Simulation summary

Compound, Symmetry, Case, Method, Remark, Volume [Å³ per atom], expt.
Mg4NiRh, P2/m, -, SevenNet-l3i5 (machine-learned potential), doubtful: it relaxed to a cell whose proportions differ from the given one's by over 8%, 17, -
InBN2, P-4m2, -, DFT-r2SCAN, -, 10, -
Sr2As, I4/mmm, -, DFT-HSE06, -, 33, -
SrCaCdAsSb, Cmc2_1, -2% uniaxial strain along [100], DFT-HSE06, -, 29, -
AuSn2Sb, R-3m, -, DFT-PBEsol, -, 25, -
ordered Ba0.5Sr0.5SeO3, R-3, -, DFT-HSE06, -, 18, -
ScBiO3, Cc, -3% biaxial strain in the (001) plane, DFT-HSE06, -, 13, unstrained ScBiO3 (C2): volume = 13.73 Å³/atom (diffraction)
layered LiCrO2, -, -, SOGGA11, -, 9, volume = 8.76 Å³/atom (diffraction)
LaScGa2, P4/mmm, -1% uniaxial strain along [001], r²SCAN+SOC, -, 22, -
Ga2PBi, P-4m2, -, DFT (LDA), -, 25, -
Ta2Si, P4/nmm, -, DFT-PBEsol, -, 16, -
MgCd4ZnO6, Pm, -, DFT-PBEsol, -, 18, -
ordered Ba2Si0.5Ge0.5O4, Pmn2_1, -, DFT-HSE06, -, 17, -
VCr2, C2/m, -, DFT-PBEsol, -, 12, -
Ni7Ge, Fm-3m, -, r²SCAN+rVV10, -, 11, -
Pd5Pt3Si4, I-42m, -, HISS, -, 15, -